## wulfenite (lead molybdate) in I4_1/a, tetragonal
DFT (LDA) results
V/N: 14.0 Å³/atom
expt.: volume = 14.90 Å³/atom (diffraction)

## Pt2Al3 intermetallic in P-3m1, trigonal, +1% strain applied along the [0001] axis
MEAM (force field) results
V/N: 16.3 Å³/atom